| compound | space group | case | functional | remark | magnetization M [μB/atom] | experiment |
|---|---|---|---|---|---|---|
| Sn2VMo2Se10 | P-3m1 | - | TM | - | 0.08 | - |
| NbNiPt | Pma2 | - | PBEsol+SOC | - | 0.09 | - |
| BaMo2O4 | I41/amd | - | DFT-r2SCAN | - | 0.00 | - |
| BaInVF6 | P3m1 | parallel spins | HSE12 | - | 0.22 | - |
| CoNi4 | I4/m | - | DFT (LDA) | - | 0.79 | - |
| MnGaGe | P4/nmm | biaxial ε_∥ = -1%, (001) plane | SOGGA | - | 0.58 | unstrained MnGaGe (P4/nmm): saturation moment per atom 0.5533 μB (4.2 K, saturation magnetization) |
| MgMnO2 | P21/m | - | HSEsol | - | 0.00 | - |
| Fe5Sn | P-3m1 | -4.5% biaxial strain in the (0001) plane, other dimensions held | v2-sregTM | - | 1.79 | - |
| TaMn2Ga | P4/mmm | - | rMS-RPBEl | - | 0.55 | - |
| manganese thiogallate (MnGa2S4) | P-3m1 | - | DFT-HSE06 | not the ground state | 0.71 | - |
| W2ReTe4Se2 | P3m1 | - | rVV10 | doubtful | 0.01 | - |
| InNiGaF6 | P312 | - | DFT-r2SCAN | - | 0.22 | - |